Computed values

orthorhombic K₄RaH₆ [Cmcm] was studied in r2SCAN meta-GGA, where its volume equals 22.8 Å³ per atom.
Within r2SCAN+rVV10, orthorhombic C₁₂H₁₆F₆O₆ [P2₁2₁2] is found to have a volume of 9.3 Å³ per atom.
Within r2SCAN meta-GGA, Pd3Zn7 [C2/m] is found to have a volume of 13.9 Å³ per atom.
monoclinic PdRhO₄ [P2₁/c] was studied in r2SCAN meta-GGA, where its volume equals 10.4 Å³ per atom.
tetragonal EuNiAl₄Si₂ [P4/mmm] was studied in r2SCAN meta-GGA, where its volume equals 17.2 Å³ per atom.
tetragonal Rh₄PtAl₅ [P4/mmm] was studied in r2SCAN meta-GGA, where its volume equals 13.4 Å³ per atom.
Within r2SCAN+U, monoclinic Li₂MnSiO₄ [Pc] is found to have a volume of 10.6 Å³ per atom. Measurements on Li2MnSiO4 (Pmn21) find a volume of 10.52 Å³/atom (295 K, diffraction).
Within r2SCAN meta-GGA, hexagonal GdNiIn [P6̄2m] is found to have a volume of 20.4 Å³ per atom.
CsKMn2Br6 [C2/c] was studied in r2SCAN+U+rVV10, where its volume equals 36.4 Å³ per atom.
triclinic Bi₃O₂(PO₄)₂ [P1̄] was studied in r2SCAN meta-GGA, where its volume equals 13.8 Å³ per atom.
Within r2SCAN+rVV10, monoclinic Ba₂SiPo₂S₂ [P2₁/m] is found to have a volume of 32.4 Å³ per atom.
HfTiP2 [P63mc] was studied in r2SCAN meta-GGA, where its volume equals 16.8 Å³ per atom.
C14H14N8S4 [P21/c] was studied in r2SCAN+rVV10, where its volume equals 10.9 Å³ per atom.
Pd4Cu2Au3 [C2/m] was studied in r2SCAN meta-GGA, where its volume equals 15.1 Å³ per atom.
Within r2SCAN meta-GGA, orthorhombic Sc₆PtGa₅ [Cmmm] is found to have a volume of 18.5 Å³ per atom.
orthorhombic HfTi₅Pd₆ [Cmmm] was studied in r2SCAN meta-GGA, where its volume equals 15.8 Å³ per atom.